[r2SCAN+D3(BJ)] WAsI [Pm], -4.5% biaxial strain in the (001) plane: DOS near EF (about ±0.4 eV) = 0.451 states/eV per atom, E(ε) − E(0) = 56.85 meV atom⁻¹, mean in-plane stress (negative in compression) = -9.072 GPa
[r2SCAN+rVV10] TaNbMo2S8 [Pm, #6], -1.2% uniaxial strain parallel to [010]: DOS near EF (about ±0.4 eV) = 0.461 states/eV per atom
[TPSS] KFe2S6 [Fd-3m, #227], under 8 GPa pressure (remark: not the ground state): DOS near EF (about ±0.4 eV) = 0.672 states/eV per atom, spin polarization ratio near the Fermi energy = -19.85 %, maximum site-projected spin moment = 1.288 Bohr magnetons
[PBEsol] Hf6CN5 [C2/m], +1.6% uniaxial strain along [100], other dimensions held: DOS near EF (about ±0.4 eV) = 0.255 states/eV per atom
[LDA] Ru2Ir2Cu3Al7 [P4mm, #99], +2.4% (100) biaxial strain: DOS near EF (about ±0.4 eV) = 0.296 states/eV per atom
[PBEsol] MnPdNi2 [Pmmm]: DOS near EF (about ±0.4 eV) = 1.109 states/eV per atom, maximum site-projected spin moment = 3.077 Bohr magnetons
[PBEsol] Eu3In2O5F2 [I4/mmm, #139] (remark: doubtful): DOS near EF (about ±0.4 eV) = 0.366 states/eV per atom, spin polarization ratio near the Fermi energy = 87.22 %
[r2SCAN+rVV10] dicobalt germanide [Pnma, #62], -2.25% uniaxial strain parallel to [100]: DOS near EF (about ±0.4 eV) = 0.743 states/eV per atom, spin polarization ratio near the Fermi energy = -43.20 %, maximum site-projected spin moment = 1.207 Bohr magnetons
[PBEsol] WMnCo2P2 [Pmn21, #31], +3% (100) biaxial strain: DOS near EF (about ±0.4 eV) = 0.719 states/eV per atom, spin polarization ratio near the Fermi energy = 5.37 %, maximum site-projected spin moment = 2.839 Bohr magnetons, E(ε) − E(0) = 17.56 meV atom⁻¹, mean in-plane stress (negative in compression) = 8.007 GPa
[r²SCAN] PbGe2 [P3m1, #156], keeping the SnGe2 lattice: DOS near EF (about ±0.4 eV) = 0.188 states/eV per atom
[PBE] Hf2MoWSi8 [C222, #21]: DOS near EF (about ±0.4 eV) = 0.298 states/eV per atom
[PBE+D3(BJ)] HfTi4Se10 [P-3m1, #164], +1.5% (0001) biaxial strain: DOS near EF (about ±0.4 eV) = 0.294 states/eV per atom, E(ε) − E(0) = 3.730 meV atom⁻¹, mean in-plane stress (negative in compression) = 1.948 GPa
[vdW-DF] Zr3Ti5Si8 [Pmm2, #25], under 2 GPa pressure: DOS near EF (about ±0.4 eV) = 0.592 states/eV per atom
[PBE] WMn3Co4P4 [Pm, #6], +2.25% biaxial (100) strain at constant perpendicular cell length: DOS near EF (about ±0.4 eV) = 0.588 states/eV per atom, spin polarization ratio near the Fermi energy = -12.29 %, maximum site-projected spin moment = 3.052 Bohr magnetons, mean in-plane stress (negative in compression) = 9.763 GPa
[PBEsol] β-Fe2PO5: DOS near EF (about ±0.4 eV) = 0.526 states/eV per atom, maximum site-projected spin moment = 3.543 Bohr magnetons [measured: Fe2PO5 (Pnma): ordered moment = 4.22 μB (for Fe, the larger of two iron sites, at 12.1 K)]
[PBE] ZrWGe4 [P2], +0.5% biaxial strain in the (001) plane: DOS near EF (about ±0.4 eV) = 0.358 states/eV per atom, E(ε) − E(0) = 0.781 meV atom⁻¹, mean in-plane stress (negative in compression) = 1.608 GPa
[rev-vdW-DF2] δ-molybdenum mononitride [P63mc, #186], +1% (0001) biaxial strain: DOS near EF (about ±0.4 eV) = 0.388 states/eV per atom
[LDA] Ti4SSe4Te3 [Pm, #6]: DOS near EF (about ±0.4 eV) = 0.668 states/eV per atom
[rev-vdW-DF2] Ta6AlSnC4 [P-6m2, #187]: DOS near EF (about ±0.4 eV) = 0.344 states/eV per atom
[r²SCAN] TaMn2 [P63/mmc, #194]: DOS near EF (about ±0.4 eV) = 0.882 states/eV per atom, spin polarization ratio near the Fermi energy = 26.29 %, maximum site-projected spin moment = 1.558 Bohr magnetons
[PBEsol] WVSe2Te2 [P3m1, #156]: DOS near EF (about ±0.4 eV) = 0.349 states/eV per atom, spin polarization ratio near the Fermi energy = -22.47 %, maximum site-projected spin moment = 0.764 Bohr magnetons
[r²SCAN] RuCoSi4 [R-3m, #166]: DOS near EF (about ±0.4 eV) = 0.370 states/eV per atom
[PBE] Ti3V2Ge3 [P63/mcm, #193]: DOS near EF (about ±0.4 eV) = 0.764 states/eV per atom
[revTPSS] Mo5B2Si [I4/mcm]: DOS near EF (about ±0.4 eV) = 0.619 states/eV per atom